First-principles data

HSE06 gives Cu2MgGeO4 in P2/m a net magnetic moment μ of 0.00 μB per atom.

r2SCAN predicts that orthorhombic Sc2Hf3B2C4 (111) in #63 has an E_surf of 1.69 J/m².

r2SCAN gives trigonal Mg2CdB30C6N24 in #147 a heat of formation of -1.00 eV atom⁻¹.

r2SCAN predicts that monoclinic NaSr4SnSe2S2 in #13 has a net magnetic moment μ of 0.00 μB per atom.

HSE06 predicts that tetragonal AgCu2AsS4 in #82 has a net magnetic moment μ of 0.00 μB per atom.

r2SCAN predicts that monoclinic nickel trialuminide in #12 has a crystallographic density Dx of 3.97 g/cm^3, a decomposition energy (negative if stable) of 33 meV per atom, an atomisation energy per atom of 4.24 eV atom⁻¹ and an electronic density of states at the Fermi level N(EF) of 0.27 per eV per atom. Measurements on NiAl3 (Pnma) find a density of 3.957 g/cm³ (X-ray).

r2SCAN predicts that orthorhombic chromium dioxide in #61 has an incompressibility of 219 GPa. In experiments on CrO2 (P42/mnm), the bulk modulus is 235 GPa (powder, high-pressure X-ray diffraction).

r2SCAN+D4 predicts that La2CBr2 in P-3m1 has a crystallographic density Dx of 5.22 g/cm^3.

r2SCAN+U predicts that cubic Ca3VO4 in #221 has an atomic volume of 12.8 A^3/atom.

r2SCAN+rVV10 predicts that rhombohedral thallium hexafluoroantimonate (41-50) in #148 has an E_surf of 0.24 J/m².

r2SCAN+rVV10 predicts that tetragonal Ag10Te in #139 has a net magnetic moment μ of 0.00 μB per atom.

r2SCAN+U predicts that Ni37Os2O40 in P-1 has a shear modulus of elasticity of 96 GPa and a modulus of elasticity in tension of 250 GPa.

r2SCAN predicts that hexagonal LaCuSb (10-12) in #194 has an E_surf of 0.96 J/m².

r2SCAN predicts that tetragonal V3O (113) in #136 has an E_vac − EF of 4.10 eV.

r2SCAN predicts that tetragonal YFe4Pt2 (211) in #136 has an E_surf of 1.81 J/m².

r2SCAN gives orthorhombic TaNi2Ru (001) in #63 an E_surf of 2.57 J/m².

HSEsol predicts that monoclinic YCu2ScTe4 in #10 has a net magnetic moment μ of 0.00 μB per atom.

SCAN gives tetragonal Ti2Ru3Ga2 in #139 a heat of formation of -0.73 eV atom⁻¹.

r2SCAN gives hexagonal La6MoSb2 in #189 a crystallographic density Dx of 6.73 g/cm^3, a decomposition energy (negative if stable) of 118 meV per atom, an atomisation energy per atom of 4.42 eV atom⁻¹ and an electronic density of states at the Fermi level N(EF) of 0.79 per eV per atom.

HSE06 gives NaYMgGe2Se6 in P312 a computed minimum direct energy gap of 2.61 eV and a computed E_gap with SO coupling of 2.54 eV.

r2SCAN predicts that monoclinic Cs2Bi4O11 in #12 has a heat of formation of -1.10 eV atom⁻¹.

r2SCAN+rVV10 gives tetragonal AgMgCdAlTe4 (101) in #82 an E_surf of 0.54 J/m².

r2SCAN gives orthorhombic MnPtCd in #44 a crystallographic density Dx of 12.10 g/cm^3, a decomposition energy (negative if stable) of 98 meV per atom, an atomisation energy per atom of 3.73 eV atom⁻¹ and an electronic density of states at the Fermi level N(EF) of 0.28 per eV per atom.

vdW-DF-cx predicts that monoclinic titanium tritelluride (101) in #11 has an E_surf of 0.32 J/m².